Simulation summary

We ran r2SCAN meta-GGA on In_{Pd} (next to 3 Au, 5 Mg and 4 Pd) in triclinic Au4Pd5Mg4 (P-1) (substituted fraction x = 1/10) and found that its lattice constant a is 4.090 Å, its lattice constant b is 7.546 Å, its lattice constant c is 7.489 Å, its mean distance from the doped site to its 12 nearest neighbours is 2.886 Å and its change in volume per atom is 1.854 %.
When the (11-20) surface of AgZnGa (P3m1) (8.8 Å film) is calculated with GGA-PBEsol, the work function is 4.40 eV.
We ran MS-B86bl on tetragonal AlPt2Ti (110) (P4/mmm) (4.0 Å thick film) (remark: doubtful: it includes the strain energy of another functional's geometry) and found that its surface energy is 1.90 J/m2.
When a two-dimensional (2D) nanosheet of trigonal GaInSSe (P3m1) (4L) is calculated with r2SCAN+D3(BJ) (remark: doubtful), the electron affinity is 4.49 eV.
When FeAl6 (Cmcm) is measured, a = 7.437 Å (diffraction, on the paper's own axes) and the density is 3.407 g/cm³ (X-ray). When FeAl6 (Cmcm) is calculated with r2SCAN meta-GGA, the lattice constant a is 7.372 Å, the lattice constant b is 6.404 Å, the lattice constant c is 8.667 Å, the density is 3.534 g/cm³, the mean distance to the nearest neighbour is 2.470 Å and the mean distance from Al to its 11 nearest neighbours is 2.740 Å.
We ran r2SCAN meta-GGA on neutral v_{V} in cubic AlIrV6 (Pm-3) (32-atom simulation cell) and found that its density of states within about 0.4 eV of the Fermi level is 0.906 states/eV per atom.
When the (100) surface of IrIn3 (Pnma) (11.2 Å film) is calculated with GGA-PBEsol, the density of states within about 0.4 eV of the Fermi level is 0.482 states/eV per atom.
We ran vdW-DF2 on Zr2GaC (R3m) and found that its density of states within about 0.4 eV of the Fermi level is 0.462 states/eV per atom.
We ran DFT-LDA on monoclinic NiY2Si2 (001) (C2/m) (8.8 Å thick film) and found that its work function is 2.87 eV.
We ran HSE06 hybrid DFT on pirquitasite (SnZnAg2S4) (I-4) and found that its computed widest gap near the Fermi level is 1.668 eV and its computed gap between filled and empty levels is 1.668 eV.
We ran DFT-LDA on tetragonal ZnPdSrGe2 (100) (I-4m2) (4.3 Å thick film) and found that its work function is 3.53 eV.
We ran SOGGA on the (010) surface of InGaSe3 (Cc) (11.9 Å film) and found that its ionization energy is 5.73 eV.